Computed values

crystal; space group; case; experiment; functional; remark; heat of formation [eV atom⁻¹]
Li2SbNbO6; R-3, #148; -; -; PW91; doubtful: it includes the strain energy of another functional's geometry; -2.10
SnSi5Ge6; P3m1, #156; -; -; PBEsol; doubtful: it includes the strain energy of another functional's geometry; 0.06
Ba2TiHfO6; Fm-3m, #225; -; -; PBEsol; -; -3.35
RbHf2PCl6; P4/mmm, #123; -; -; PET-OMat-S (machine-learned potential); -; -1.12
GaAlNAs; P3m1; -; -; LDA; doubtful: it includes the strain energy of another functional's geometry; -0.41
SnGe2O6; C2, #5; -; -; TPSS; -; -1.52
Al4As3Sb; Amm2; -; -; PBE; -; -0.38
Pt3Se2Te4; C2/m, #12; C2/m order with 50% unlike pairs; -; LDA; doubtful: it includes the strain energy of another functional's geometry; -0.39
Ge3Hf3N8; R-3m, #166; -; -; PET-OMAD-S+D3(BJ) (machine-learned potential); -; -0.93
BaSrTi2O6; P4/mmm, #123; -; -; AM05; doubtful: it includes the strain energy of another functional's geometry; -3.24
EuFe6Sn6; Cmcm, #63; -; -; PBE+U; -; -0.06
K2SnBr6; P21/c; -; formation enthalpy = -1214 kJ/mol (at 298 K, by solution calorimetry); r2SCAN; -; -1.49
PbSnAs2; I-42d, #122; -; -; PBEsol; -; 0.12
HfTa5C6; P-3m1, #164; -; -; PBE; -; -0.73
InAl3O6; R-3, #148; -; -; MACE-MPA-0+D3(BJ) (machine-learned potential); -; -2.82
Y2HfSiO7; Cm, #8; -; -; PBE; doubtful: it includes the strain energy of another functional's geometry; -3.35
Sn2GeS3; P-3m1; -; -; PBEsol; -; -0.45
Fe2Ni3; I4/mmm; -; -; MACE-MPA-0 (machine-learned potential); -; -0.05
SrZn2Sb2; P-4m2, #115; -; -; MACE-MPA-0 (machine-learned potential); -; -0.20
AuGa3; Fm-3m, #225; -; -; PBE+D3(BJ); -; -0.04
MgCdAlGa3O8; R3m, #160; -; -; LDA; -; -2.33
Ti3Ir3Ge2Si; P3, #143; -; -; MACE-MPA-0 (machine-learned potential); doubtful; -0.77
AgAu4Sb; P-6m2, #187; -; -; revTPSS; doubtful: it includes the strain energy of another functional's geometry; 0.04
CaSrSn2O6; P4/mmm, #123; -; -; LDA; doubtful: it includes the strain energy of another functional's geometry; -2.50
Na2PtC2; P-3m1; -; -; r2SCAN; -; -0.18
beta-MoB2; R-3m; -; MoB2 (hexagonal, P6/mmm): formation enthalpy = -96.3 kJ/mol (298 K); SCAN; doubtful: it includes the strain energy of another functional's geometry; -0.40
RhSn; P6_3/mmc, #194; -; -; PBE; -; -0.45
Cd2PdIn; F-43m; -; -; PBEsol; -; -0.16
L12 Fe3Ni; Pm-3m; -; -; PBEsol; -; 0.05
Cs2FBr; R-3m; -; -; revPBE+D3(BJ); -; -2.31
Nb4CN3; Pm-3m; -; -; r2SCAN; -; -1.04
Pt3In5Al; P3m1, #156; -; -; PW91; doubtful: it includes the strain energy of another functional's geometry; -0.46